Computed values

| crystal | symmetry | case | experiment | method | remark | result |
|---|---|---|---|---|---|---|
| high-temperature tetragonal niobyl phosphate | - | - | NbPO5 (P4/n): volume = 11.97 Å³/atom (diffraction) | DFT-r2SCAN | - | volume per atom 12.1 Å³ per atom |
| TaRhSn | F-43m | +1.5% biaxial strain in the (001) plane | - | N12 | - | total energy per atom referenced to zero strain 6.829 meV atom⁻¹; half-trace of the in-plane stress tensor (compression negative) 3.927 GPa |
| RuRh4Al5 | P4/mmm | - | - | DFT (LDA) | - | volume per atom 12.9 Å³ per atom |
| KAgO | #129 | - | - | revPBE0 | - | calculated band-gap energy 1.94 eV |
| CsOsF6 | R-3m | +2.4% shear strain between [1-100] and [11-20] | - | DFT-r2SCAN | - | calculated band-gap energy 2.12 eV |
| Pd₆CuAu₂Zn₃ | #65 | P = 5 GPa | - | DFT-PBEsol | - | softest optical mode frequency at q = 0 (negative if unstable) 80.12 cm-1 |
| MgSc₄C₂S | #187 | - | - | DFT-PBEsol | - | softest optical mode frequency at q = 0 (negative if unstable) 77.03 cm-1; ab-plane electron-phonon resistivity at 300 K 25.34 micro-ohm cm; electron-phonon interaction constant lambda 0.279; electron mean free path at 300 K 5.726 nm |
| dirubidium selenide (Rb₂Se) | #43 | - | - | DFT-r2SCAN | without LO-TO splitting | maximum zone-center phonon frequency (no LO-TO splitting) 115 cm-1 |